Task: estimate the MACE-MPA-0 (machine-learned potential) result for rutile VO2 in P42/mnm.
Answer: volume per atom 10.3 Å³/atom
In experiments on it, the volume is 9.77 Å³/atom (diffraction).

Q: What does GGA-PBEsol give for Co2NiGe6 in P-3m1 (on the lattice of Co2NiSi6)?
A: The mean density of states in a window of roughly ±0.2 eV centred on EF is 0.230 states/eV per atom.

Task: estimate the r²SCAN result for Ta3NbO10 in Pm (+3.6% biaxial strain in the (001) plane).
Answer: calculated bandgap energy 3.17 eV

Task: estimate the GGA-PBEsol result for CoCuAl4 in P4/mmm.
Answer: volume per atom 15.1 Å³/atom

Task: estimate the PBE+rVV10L result for Ti2CdSi in I4/mmm (remark: doubtful: it includes the strain energy of another functional's geometry).
Answer: ΔE relative to the Pmmm configuration 6.981 meV/atom

Q: What does PBE+D3(BJ) give for 3C-silicon carbide (remark: doubtful: it includes the strain energy of another functional's geometry)?
A: The energy relative to the Pmma phase is -793.7 meV/atom.

Task: estimate the GGA-PBEsol result for YGaAl2N4 in Cm.
Answer: softest optical mode frequency at q = 0 (negative if unstable) 121.7 cm^-1

Q: What does GGA-PBEsol give for HfZrN in Cmmm (+2% uniaxial strain along [010], other dimensions held) (remark: without LO-TO splitting)?
A: The highest Γ-point phonon frequency is 552 cm^-1.

Task: estimate the GGA-PBEsol result for Ag5NiSn2 in Pm (+3.6% biaxial strain in the (100) plane).
Answer: mean density of states in a window of roughly ±0.4 eV centred on EF 0.402 states/eV per atom, E_strained − E_unstrained 16.58 meV/atom and direction-averaged in-plane stress σip (positive for tension) 4.191 GPa

Q: What does GGA-PBE give for a 2D sheet of copper indium diselenide (on the lattice of CuInTe2)?
A: The calculated Eg^dir is 0.617 eV.

Q: What does PW91 give for Ag3Zn in Pm-3m?
A: The calculated bandgap energy is 0.00 eV.

Task: estimate the PET-OMAD-S (machine-learned potential) result for HfWSi in Ima2.
Answer: incompressibility 188 GPa

Task: estimate the HSEsol result for ZrSiC2 in P63mc (+1.2% biaxial strain in the (0001) plane).
Answer: calculated Eg^dir 1.599 eV

Task: estimate the GGA-PBE result for rock-salt RbF in Fm-3m.
Answer: Hill-averaged shear modulus GH 13.29 GPa, E_VRH 33.89 GPa, second-order elastic constant C11 50.14 GPa, second-order elastic constant C12 12.67 GPa and second-order elastic constant C44 10.53 GPa
When it is measured, the shear modulus is 13 GPa (rocksalt), the Young's modulus is 33.35 GPa (NaCl structure, polycrystal, 298 K, Voigt-Reuss-Hill average of single-crystal constants, from single-crystal elastic constants), the C11 is 55.09 GPa (NaCl type, single crystal, 300 K), the C12 is 12.5 GPa (rock salt, single crystal) and the C44 is 9.52 GPa (NaCl structure, single crystal, adiabatic, extrapolated to 0 K).

Q: What does PBE0@PBE give for ordered Ge1.5Si1.5N4 in R3 (-2.4% biaxial strain in the (10-10) plane, other dimensions held)?
A: The calculated Eg^dir is 5.900 eV.

Task: estimate the GGA-PBEsol result for L21 Rh2CuSn (+3.6% biaxial strain in the (001) plane).
Answer: softest optical mode frequency at q = 0 (negative if unstable) 141.1 cm^-1

Q: What does GGA-PBEsol give for In5GaN3As3 in Cm?
A: The density is 6.229 g/cm³, the average nearest-neighbor distance is 2.262 angstrom, the cell length a is 12.75 angstrom, the b is 3.858 angstrom, the unit cell dimension c is 10.83 angstrom and the angle β between the conventional lattice vectors a and c is 114.3 deg.

Task: estimate the GGA-PBEsol result for TaTiV2O8 in Cm.
Answer: volume per atom 12.0 Å³/atom

Task: estimate the GGA-PBEsol result for In2GaAlS6 in P-6m2 (at 2 GPa) (remark: without LO-TO splitting).
Answer: highest Γ-point phonon frequency 460 cm^-1

Q: What does GGA-PBE give for beta-manganese pyrovanadate in C2/m (-2.4% uniaxial strain along [010])?
A: The net magnetic moment μ is 0.91 μB per atom.

Task: estimate the rev-vdW-DF2 result for Fe2PCl in P4mm (+2% uniaxial strain along [110], other dimensions held).
Answer: mean density of states in a window of roughly ±0.2 eV centred on EF 0.712 states/eV per atom, Fermi-surface average of vF 2.233 10⁵ m/s, spin polarisation in the vicinity of the Fermi level -24.22 %, maximum local spin moment 2.100 Bohr magnetons, E_strained − E_unstrained 3.146 meV/atom and uniaxial stress (tension positive) 3.129 GPa

Task: estimate the HSE06@PBE result for GaAl2N3 in Immm (-1% biaxial strain in the (001) plane).
Answer: calculated bandgap energy 3.85 eV
As measured, GaAl2N3 (alloy, P63mc) has a band gap of 4.87 eV (film, optical transmittance and reflectance).

Q: What does WC give for Zn3PBi in Pmm2 (+1.6% biaxial strain in the (001) plane)?
A: The calculated bandgap energy is 0.00 eV.

Q: What does HSE give for a sheet of GeSe (+0.5% biaxial strain in its plane)?
A: The calculated bandgap energy is 3.01 eV.